Calculated properties

RuV7 [Im-3m], manganese on the vanadium site (Mn_V) (next to 8 V), 1 in every 28 substituted / DFT-HSE06 / ΔE_sub: 0.93 eV
rutile vanadium(IV) oxide, phosphorus on the oxygen site (P_O), 1 in every 16 substituted / DFT-HSE06 (remark: doubtful: the cell isn't fully relaxed) / mean density of states in a window of roughly ±0.4 eV centred on E_F: 0.007 states/eV per atom / net spin magnetic moment per cell: 7 μ_B / largest atomic spin magnetic moment: 1.183 μ_B
CsAsS3 [Immm] / DFT-PBEsol / ΔH_f: -0.50 eV/atom
Pt4Se3SO16 [Imm2] / DFT-r2SCAN / volume per atom: 11.9 Å3/atom
GaMnRh2(110) surface [Fm-3m], 6.3 Å thick layer / r2SCAN+rVV10 / net magnetization: 1.14 Bohr magnetons per atom
Ba2CuO4 [I4/mmm] / WC / calculated energy gap: 0.00 eV
Cr5MnTa6(001) surface [Immm], 19.4 Å thick layer / DFT-PBEsol / mean density of states in a window of roughly ±0.2 eV centred on E_F: 0.951 states/eV per atom
CuPd2Sn [P4/mmm] / r2SCAN+SOC / mean density of states in a window of roughly ±0.4 eV centred on E_F: 0.387 states/eV per atom
Hf2GeN [P63/mmc] / PET-MAD-S 1.6 (machine-learned potential) (remark: without LO-TO splitting) / maximum zone-center phonon frequency (no LO-TO splitting): 500 cm-1
ordered Hg0.75Zn0.25Te(100) surface [I-42m], 6.4 Å thick layer / DFT-HSE06 (remark: doubtful: the cells may differ in a second way, such as a distortion that only some of them made, so their differences needn't come from the stated change) / calculated minimum vertical band gap: 1.863 eV
PtTa4(100) surface [I4/m], 3.5 Å thick layer / PET-OMAD-S (machine-learned potential) / surface energy per unit area: 2.46 J/m2
β-vanadia, lead on the vanadium site (Pb_V) (4-fold site), 1 in every 8 substituted / HSE06+D3(BJ) (remark: doubtful: it includes the strain energy of another functional's geometry) / ΔE_sub: 7.72 eV
LaIr2Zn2B [P4/mmm], neutral Zn-on-B antisite, 24-atom cell, from the pure elements / DFT-PBEsol / formation energy: 2.24 eV
ordered InP0.4As0.6(100) surface [C2], 14.2 Å thick layer / HISS / calculated minimum vertical band gap: 1.531 eV [experiment: InP0.4As0.6 (alloy, F-43m): band gap 0.79 eV (film, 77 K, photoluminescence)]
GaNTi2, (11-20) film, thickness t ≈ 9 Å (ordered-cell indices), Hf substitution at the outermost Ti sites / DFT-r2SCAN / calculated energy gap: 0.00 eV
Al2As2BP(11-20) surface [P3m1], 9.4 Å thick layer / DFT-HSE06 / calculated energy gap: 1.09 eV